{"compound": "Nb2MoW", "space_group": "Ama2", "method": "PBEsol", "atomic volume [Å^3/atom]": 16.7}
{"compound": "Cs2TlGaSe6", "space_group": "Cm", "method": "LDA", "atomic volume [Å^3/atom]": 30.9}
{"compound": "BAl2N3", "space_group": "Cmc21", "method": "PBEsol", "remark": "without LO-TO splitting", "highest Γ-point phonon frequency [cm^-1]": 908}
{"compound": "antiperovskite Sc3InN", "space_group": "Pm-3m", "system": "-2.4% [110] uniaxial strain", "method": "PET-OMat-S (machine-learned potential)", "strain energy per atom [meV atom⁻¹]": 6.788, "axial stress under uniaxial loading (tensile positive) [GPa]": -5.177}
{"compound": "Ga5AlSb6", "space_group": "P31m", "method": "PBEsol", "atomic volume [Å^3/atom]": 28.6}
{"compound": "Ti2AlN", "space_group": "P63/mmc", "method": "PET-OMat-S (machine-learned potential)", "E_f [eV per atom]": -1.20}
{"compound": "TiRuGa", "space_group": "Imma", "method": "r2SCAN-L", "remark": "doubtful: it includes the strain energy of another functional's geometry", "E_f [eV per atom]": -0.36}
{"compound": "SrIrGe2", "space_group": "R-3m", "system": "(0001) plane strained biaxially by +2.25%, remaining dimensions unchanged", "method": "LDA", "near-Fermi-level density of states (DOS, window half-width ≈ 0.2 eV) [states/eV per atom]": 0.667, "mean Fermi speed [10⁵ m/s]": 4.037, "strain energy per atom [meV atom⁻¹]": 17.16, "half-trace of the in-plane stress tensor (compression negative) [GPa]": 5.793}
{"compound": "TiAu5", "space_group": "P-62m", "method": "HSE06", "E_f [eV per atom]": -0.17}
{"compound": "Zr3Hf2TiGe2Si", "space_group": "Amm2", "method": "rMS-RPBEl", "near-Fermi-level density of states (DOS, window half-width ≈ 0.4 eV) [states/eV per atom]": 0.647, "ΔE_mix vs. P-62m Zr3Ti3Ge2Si and P-62m Zr3Hf3Ge2Si [meV atom⁻¹]": 5.516}
{"compound": "SrAcGaO4", "space_group": "I4mm", "system": "on the lattice of SrAcAlO4", "method": "HSE06+BSE", "refractive index n at 589 nm with electron-hole interaction": 2.139}
{"compound": "GeSiC2", "space_group": "R3m", "system": "under an applied pressure of 5 GPa", "method": "GFN1-xTB (tight binding)", "atomic volume [Å^3/atom]": 11.9}
{"compound": "Mg2InGa3O8", "space_group": "R-3m", "method": "PET-OMAD-S (machine-learned potential)", "C44 [GPa]": 42.61, "isotropic Poisson ratio (VRH)": 0.345, "vL (polycrystal) [km/s]": 6.592, "S-wave velocity of the polycrystalline material [km/s]": 3.210, "Debye characteristic temperature from elastic data [K]": 482.1}
{"compound": "Hg5Se4Te", "space_group": "R3m", "method": "r2SCAN+D3(BJ)-ATM", "atomic volume [Å^3/atom]": 30.3}
{"compound": "NaCuSe", "space_group": "Cmcm", "method": "r2SCAN+D3(BJ)-ATM", "frequency of the lowest Γ-point optical mode (negative values denote imaginary frequencies) [cm^-1]": 48.03, "mean high-frequency relative permittivity": 5.778, "long-wavelength refractive index n∞ averaged over polarisation directions": 2.404}
{"compound": "CrFeB2", "space_group": "Amm2", "method": "PBEsol+SOC", "near-Fermi-level density of states (DOS, window half-width ≈ 0.2 eV) [states/eV per atom]": 0.674, "maximum atom-resolved spin moment [μB]": 1.619, "maximum absolute local orbital moment [μB]": 0.023}
{"compound": "Sb2Se2Te", "space_group": "R3m", "system": "-3% strain along [0001], no Poisson relaxation", "method": "HSE06+D3(BJ)", "computed energy band gap [eV]": 0.29}
{"compound": "Zr2TiS2Se4", "space_group": "P3m1", "method": "r2SCAN+rVV10", "atomic volume [Å^3/atom]": 23.5}
{"compound": "K2AuBrCl3", "space_group": "Amm2", "method": "HSE06", "E_f [eV per atom]": -1.27}
{"compound": "NaCa2SbO", "space_group": "P4/mmm", "method": "PBEsol+D3(BJ)", "computed min. direct gap [eV]": 0.677}
{"compound": "Li2ThGeSe3S", "space_group": "Pm", "method": "HSE06", "highest phonon frequency at q = 0 for the cell used in the calculation [cm^-1]": 277.7}
{"compound": "LiSO3F", "space_group": "C2/m", "system": "under biaxial strain of +1.5% in the (001) plane", "method": "r2SCAN+D3(BJ)", "cell parameter a [Å]": 8.568, "b [Å]": 7.587, "c [Å]": 4.653, "mass density [g/cm^3]": 2.330, "mean nearest-neighbour (NN) spacing [Å]": 1.541, "minimum distance from F to its nearest neighbors [Å]": 1.572, "lab value": "LiSO3F (C2/m): a = 8.54, b = 7.62, c = 4.98 Å (crystal structure determination, on the paper's own axes)"}
{"compound": "LiHfPdAl", "space_group": "F-43m", "method": "vdW-DF-cx", "C44 [GPa]": 104.7, "isotropic Poisson ratio (VRH)": 0.259, "vL (polycrystal) [km/s]": 5.095, "S-wave velocity of the polycrystalline material [km/s]": 2.906, "Debye characteristic temperature from elastic data [K]": 384.6}
{"compound": "Ti2Mn3Fe", "space_group": "R-3m", "method": "r2SCAN", "remark": "doubtful", "E_f [eV per atom]": -0.13}
{"compound": "AlZrIn6", "space_group": "P4/mmm", "system": "constrained to the MgZrIn6 lattice", "method": "PBEsol", "near-Fermi-level density of states (DOS, window half-width ≈ 0.2 eV) [states/eV per atom]": 0.370}
{"compound": "Sn5SSe2Te2", "space_group": "R3m", "method": "r2SCAN", "E_f [eV per atom]": -0.34}
{"compound": "Cd2SnSiSb4", "space_group": "I-4", "method": "HSE06", "E_f [eV per atom]": -0.05}
{"compound": "NbMoSi4", "space_group": "P4/mmm", "method": "HSE06", "compression modulus [GPa]": 207}
{"compound": "Hf2GeTiO8", "space_group": "Cmmm", "method": "MACE-MPA-0 (machine-learned potential)", "atomic volume [Å^3/atom]": 11.5}
{"compound": "HfRhPdAg", "space_group": "Pmmm", "method": "PET-MAD-S 1.6 (machine-learned potential)", "frequency of the lowest Γ-point optical mode (negative values denote imaginary frequencies) [cm^-1]": 95.93}
{"compound": "Na3LiCl2I2", "space_group": "C2", "method": "PBEsol", "compression modulus [GPa]": 15}
{"compound": "MgNbGa2", "space_group": "P4/mmm", "method": "MACE-MPA-0 (machine-learned potential)", "shear modulus (VRH average) [GPa]": 48.75, "E_VRH [GPa]": 125.5, "C11 [GPa]": 131.7, "C12 [GPa]": 64.10, "C13 [GPa]": 85.75, "C33 [GPa]": 171.6}